DFT results

1. kagome LuMn6Sn6 (P6/mmm), -1% biaxial strain in the (0001) plane: GGA-PBE unit-cell edge length a 5.376 angstrom, lattice constant c 8.978 angstrom, mass per unit volume 8.993 g/cm^3, average nearest-neighbour interatomic distance 2.739 angstrom, smallest first-neighbour distance of lutetium 2.976 angstrom, longest Lu bond length in the first coordination shell 3.489 angstrom [lab value: unstrained LuMn6Sn6 (P6/mmm): a = 5.508, c = 8.989 Å (powder X-ray diffraction)]
2. GeBiSbTe₄ (#119): LDA unit-cell edge length a 6.041 angstrom, lattice constant c 11.96 angstrom, mass per unit volume 6.954 g/cm^3, average nearest-neighbour interatomic distance 2.965 angstrom
3. Sr2FeVO6 (P4/mmm): GGA-PBEsol unit-cell edge length a 3.812 angstrom, lattice constant c 7.600 angstrom, mass per unit volume 5.685 g/cm^3, average nearest-neighbour interatomic distance 2.037 angstrom
4. NbW (#221): GGA-PBE unit-cell edge length a 3.241 angstrom, mass per unit volume 13.50 g/cm^3, average nearest-neighbour interatomic distance 2.807 angstrom
5. Na₃LiZn₂S₄ (#44), P = 10 GPa: GGA-PBEsol unit-cell edge length a 3.699 angstrom, length of lattice vector b 8.013 angstrom, lattice constant c 10.85 angstrom, mass per unit volume 3.457 g/cm^3, average nearest-neighbour interatomic distance 2.354 angstrom, smallest first-neighbour distance of sodium 2.448 angstrom
6. Hf₂ZrSe₆ (#162), P = 1.5 GPa: PBE+D3(BJ) unit-cell edge length a 6.392 angstrom, lattice constant c 5.935 angstrom, mass per unit volume 7.291 g/cm^3, average nearest-neighbour interatomic distance 2.657 angstrom, smallest first-neighbour distance of zirconium 2.674 angstrom, longest Zr bond length in the first coordination shell 2.674 angstrom
7. CdMgS2 (R3m): GGA-PBE unit-cell edge length a 4.115 angstrom, lattice constant c 20.11 angstrom, mass per unit volume 3.393 g/cm^3, average nearest-neighbour interatomic distance 2.492 angstrom, smallest first-neighbour distance of cadmium 2.551 angstrom, longest Cd bond length in the first coordination shell 2.566 angstrom
8. LaMn5As3 (Cmcm): GGA-PBE unit-cell edge length a 3.781 angstrom, length of lattice vector b 12.50 angstrom, lattice constant c 12.05 angstrom
9. Tl₄Ga₄SSe₇ (#6), (001) in-plane biaxial strain of +1%: rev-vdW-DF2 unit-cell edge length a 6.921 angstrom, length of lattice vector b 3.970 angstrom, lattice constant c 16.18 angstrom, mass per unit volume 6.279 g/cm^3, average nearest-neighbour interatomic distance 2.545 angstrom, smallest first-neighbour distance of sulfur 2.619 angstrom
10. Chevrel-phase Mo₆InSe₈, (0001) in-plane biaxial strain of +1%: GGA-PBEsol unit-cell edge length a 9.525 angstrom, lattice constant c 11.85 angstrom, mass per unit volume 7.076 g/cm^3, average nearest-neighbour interatomic distance 2.547 angstrom, smallest first-neighbour distance of selenium 2.499 angstrom, longest Se bond length in the first coordination shell 2.700 angstrom
11. Fe₅SiC (#63): GGA-PBE unit-cell edge length a 9.916 angstrom, length of lattice vector b 7.905 angstrom, lattice constant c 7.418 angstrom
12. In₄N₂PSb (#8): r²SCAN unit-cell edge length a 13.57 angstrom, length of lattice vector b 3.817 angstrom, lattice constant c 6.940 angstrom, mass per unit volume 5.982 g/cm^3, average nearest-neighbour interatomic distance 2.301 angstrom, angle between the a and c axes of the conventional cell 98.58 °